Formula  Symmetry  System  lab value  Theory  Remark  Result
α-ThSi2-type lanthanum digermanide  -  arsenic dopant on a germanium site, on 1 of 20 sublattice sites  -  DFT (LDA)  -  density of states within about 0.4 eV of the Fermi level 0.412 states/eV per atom
rhombohedral lutetium oxyfluoride (LuOF)  R-3m  -  -  DFT-PBEsol  -  volume 12.3 Å³/atom
rhombohedral tin sesquiselenide (Sn2Se3)  R-3c  (0001) slab, film 9.7 angstroms in thickness  -  vdW-DF-cx  doubtful: it includes the strain energy of another functional's geometry  surface energy 0.30 J/m2
trigonal RbNaPb2As2  P3m1  -  -  DFT (r2SCAN)  -  mean electron effective mass 0.30 m_e
Cu2ZnGeTe4  I-4  P substituting for Cu (site 2 of 2), 1 in 8  -  DFT (r2SCAN)  -  lattice constant a 6.124 Å; lattice constant c 11.93 Å; change in volume per atom 2.801 %
Ba2SnTe3  P-3m1  -  -  DFT-PBEsol  without LO-TO splitting  highest zone-center phonon frequency 126 cm-1
cubic RuPdAs  F-43m  neutral vacancy on the palladium sublattice, 48 atoms per supercell, pure elements as reference  -  hybrid DFT (HSE06)  doubtful: it includes the strain energy of another functional's geometry  formation energy 1.63 eV
triclinic Y3Ag3Al7Ge  P1  far configuration  -  hybrid DFT (HSE06)  -  density of states within about 0.4 eV of the Fermi level 0.327 states/eV per atom
beta-manganese(II) selenide  -  -  MnSe (F-43m): band gap = 3.4 eV (film)  HSE03  -  calculated band gap 1.43 eV
rhombohedral cobalt sesquiselenide (Co2Se3)  R-3c  -  -  PBEsol+SOC  -  calculated band gap 0.00 eV
InGa7P6As2  Cm  -  -  rVV10  -  calculated widest gap near the Fermi level 0.838 eV; calculated gap between filled and empty levels 0.838 eV
ScAgAs2  -  film with its surfaces parallel to the (101) planes, film thickness ~11 Å, plane indexed on the ordered lattice, Cd replacing the outermost Ag atoms  -  hybrid DFT (HSE06)  doubtful  density of states within about 0.2 eV of the Fermi level 0.204 states/eV per atom
tetragonal Ta4Ru  I4/m  -  -  r²SCAN+D3(BJ)  -  volume 16.8 Å³/atom
Au3Cu2In  Cmmm  -  -  r²SCAN+SOC  doubtful: it includes the strain energy of another functional's geometry  formation energy -0.09 eV/atom
orthorhombic Cd4HgSSe4  Imm2  -  -  PET-OMat-S (machine-learned potential)  -  volume 29.3 Å³/atom
ScAu3  Pmmn  (001) surface, 10.0 Å film  -  hybrid DFT (HSE06)  -  calculated band gap 0.00 eV